| Crystal | Space group | Case | Theory | Remark | Result | lab value |
|---|---|---|---|---|---|---|
| CsNaPb2Br6 | R3 | - | DD-r²SCANH | - | computed largest gap near E$_{F}$ 4.276 eV; computed HOMO-LUMO gap 4.276 eV | - |
| LiScNiSi | F-43m | - | vdW-DF2 | - | computed largest gap near E$_{F}$ 0.577 eV; computed HOMO-LUMO gap 0.577 eV | - |
| GeAs$_{2}$Te$_{4}$ | R-3m | chlorine at the germanium position ($\mathrm{Cl_{Ge}}$), 1 of 4 replaced | HSE06 | - | computed largest gap near E$_{F}$ 0.385 eV; computed HOMO-LUMO gap 0.000 eV | - |
| In$_{2}$Ga$_{3}$As$_{2}$Sb$_{3}$ | Cm | nitrogen at the arsenic position ($\mathrm{N_{As}}$) (next to 4 Ga), 1 of 6 replaced | revPBE0 | doubtful | computed largest gap near E$_{F}$ 0.267 eV; computed HOMO-LUMO gap 0.267 eV | - |
| Pb$_{6}$STe$_{5}$ | P-1 | neutral missing lead atom ($\mathrm{v_{Pb}}$) (next to 2 S and 4 Te), 24-atom supercell | SCAN+rVV10 | - | computed largest gap near E$_{F}$ 0.931 eV; computed HOMO-LUMO gap 0.000 eV | - |
| MgNbRuAl | F-43m | neutral ruthenium-on-aluminum antisite defect ($\mathrm{Ru_{Al}}$), 32-atom supercell | SOGGA11-X | doubtful | computed largest gap near E$_{F}$ 1.772 eV; computed HOMO-LUMO gap 1.772 eV | - |
| Ba3SrTa2O9 | P-3m1 | Y substituting for Ta, 1 in 4 | r²SCAN+rVV10 | - | computed largest gap near E$_{F}$ 2.979 eV; computed HOMO-LUMO gap 0.495 eV | - |
| Cu$_{2}$InGaTe$_{4}$ | I-42m | - | HSE06 | - | computed largest gap near E$_{F}$ 0.817 eV; computed HOMO-LUMO gap 0.817 eV | Cu2InGaTe4 (alloy, I-42d): band gap 1.27 eV (film, optical absorption) |
| Cs$_{2}$MnCl$_{6}$ | Fm-3m | - | r²SCAN+rVV10 | - | computed largest gap near E$_{F}$ 1.405 eV; computed HOMO-LUMO gap 1.405 eV | - |
| HfTiGe$_{2}$O$_{8}$ | P2 | - | HSE06 | - | computed largest gap near E$_{F}$ 4.386 eV; computed HOMO-LUMO gap 4.386 eV | - |
| Ca$_{2}$AgO$_{6}$At | R3 | neutral astatine-on-silver antisite defect ($\mathrm{At_{Ag}}$), 40-atom supercell | HSE06 | - | computed largest gap near E$_{F}$ 0.745 eV; computed HOMO-LUMO gap 0.000 eV | - |
| Zn$_{4}$As$_{2}$Se | Cmcm | bismuth at the arsenic position ($\mathrm{Bi_{As}}$) (6-fold site), 1 of 8 replaced | HSE06 | - | computed largest gap near E$_{F}$ 0.824 eV; computed HOMO-LUMO gap 0.824 eV | - |
| Cd$_{3}$SnTe$_{4}$ | I-42m | neutral missing tin atom ($\mathrm{v_{Sn}}$), 32-atom supercell | HSE06 | doubtful | computed largest gap near E$_{F}$ 0.685 eV; total spin magnetic moment of the cell 0.500 μB; maximum site-projected spin moment 0.072 μB | - |
| Hg$_{2}$Zn$_{6}$SeS$_{7}$ | Pm | well-separated dopants | DD-r²SCANH | - | computed largest gap near E$_{F}$ 2.390 eV; computed HOMO-LUMO gap 2.390 eV | - |
| GaI$_{2}$ | C2 | bromine at the iodine position ($\mathrm{Br_{I}}$) (site 2 of 2), 1 of 16 replaced | revM11 | - | computed largest gap near E$_{F}$ 8.261 eV; computed HOMO-LUMO gap 8.261 eV | - |
| K$_{2}$Ag$_{2}$TiSe$_{4}$ | C222 | neutral selenium-on-silver antisite defect ($\mathrm{Se_{Ag}}$) (site 2 of 2), 36-atom supercell | PBEsol | - | computed largest gap near E$_{F}$ 1.161 eV; computed HOMO-LUMO gap 0.064 eV | - |